## CaCoIn2 (space group Cmcm)
DFT-r2SCAN results
ΔEf: -0.23 eV atom⁻¹

## BaBiO2F (space group Pmma)
r2SCANh results
ΔEf: -2.47 eV atom⁻¹

## RbBi2IF6 (space group C2)
r2SCAN+rVV10 results
ΔEf: -2.46 eV atom⁻¹

## BaLu3ZrN5 (space group R3m)
DFT-r2SCAN results
ΔEf: -1.75 eV atom⁻¹

## LiLaTc2O6 (space group R-3)
DFT-r2SCAN results
ΔEf: -2.29 eV atom⁻¹

## BaAgTiRuO6 (space group F-43m)
DFT-r2SCAN results
ΔEf: -2.06 eV atom⁻¹

## NiPt2Al2 (space group P4/m)
DFT-r2SCAN results
ΔEf: -0.78 eV atom⁻¹

## YCo2B2C (space group I4/mmm)
DFT-r2SCAN results
ΔEf: -0.42 eV atom⁻¹

## ZrTiCl (space group P-3m1)
vdW-DF-cx results
ΔEf: -0.85 eV atom⁻¹

## Cs4PbMnS4 (space group I222)
DFT-PBE results
ΔEf: -0.91 eV atom⁻¹

## FeBr2F (space group C2/c)
r2SCAN+U+rVV10 results
ΔEf: -1.21 eV atom⁻¹

## CsAlCl4 (space group Pnma)
r2SCAN+rVV10 results
ΔEf: -2.15 eV atom⁻¹

## YOs3Si2 (space group P6/mmm)
DFT-r2SCAN results
ΔEf: -0.47 eV atom⁻¹

## La3Au3Bi4 (space group I-43d)
DFT-PBE results
ΔEf: -0.83 eV atom⁻¹

## CsNbCl3 (space group P63/mmc)
DFT-r2SCAN results
ΔEf: -1.74 eV atom⁻¹

## Rh5Sn3 (space group P63/mcm)
DFT-r2SCAN results
ΔEf: -0.29 eV atom⁻¹

## Mg2Ag (space group Pnma)
DFT-PBE results
ΔEf: -0.18 eV atom⁻¹

## Na2TlInTe4 (space group I-4)
DFT-HSE06 results
ΔEf: -0.61 eV atom⁻¹

## K2(NH3)H2 (space group P3m1)
DFT-PBE results
ΔEf: -0.21 eV atom⁻¹

## LuRuCdH6 (space group F-43m)
DFT-PBEsol results
ΔEf: -0.31 eV atom⁻¹

## Ce3U2O10 (space group C2/m)
r2SCAN+U results
ΔEf: -3.76 eV atom⁻¹

## Na5Ir3O12 (space group P-6)
DFT-r2SCAN results
ΔEf: -1.16 eV atom⁻¹

## ZnS2O7 (space group C2)
DFT-HSE06 results
ΔEf: -1.35 eV atom⁻¹

## Ba2ZnTeO6 (space group Fm-3m)
DFT-r2SCAN results
ΔEf: -2.21 eV atom⁻¹

## La2LuAlO6 (space group R-3)
DFT-r2SCAN results
ΔEf: -3.64 eV atom⁻¹

## NiF3 (space group P21/c)
r2SCAN+U results
ΔEf: -1.84 eV atom⁻¹

## SbAsSe3 (space group R3m)
r2SCAN+rVV10 results
ΔEf: -0.17 eV atom⁻¹

## CsZnSb2 (space group I4/mmm)
r2SCAN+rVV10 results
ΔEf: -0.34 eV atom⁻¹

## PbICl (space group Pnma)
HSEsol results
ΔEf: -0.96 eV atom⁻¹

## Bi2WO6 (space group Aea2)
r2SCAN+U results
ΔEf: -1.84 eV atom⁻¹
experiment: Bi2WO6 (Pca21): formation enthalpy = -1441 kJ/mol (oxide-melt solution calorimetry)

## Tl2Cd3Te4 (space group P-3m1)
r2SCAN+rVV10 results
ΔEf: -0.41 eV atom⁻¹

## BaMoF4 (space group I4/mcm)
r2SCAN+U results
ΔEf: -3.23 eV atom⁻¹